Li5Tl2 (R-3m): calculated and measured properties

Lattice constant a. Calculations give 4.666 Å with r2SCAN meta-GGA. In the lab it is 4.716 Å (diffraction).

Volume. Calculations give 18.53 Å³/atom with r2SCAN meta-GGA, 18.91 Å³/atom with GGA-PBE and 18.08 Å³/atom with GGA-PBEsol. In the lab it is 18.71 Å³/atom (diffraction).

Lattice constant c. Calculations give 20.28 Å with r2SCAN meta-GGA. In the lab it is 20.399 Å (diffraction).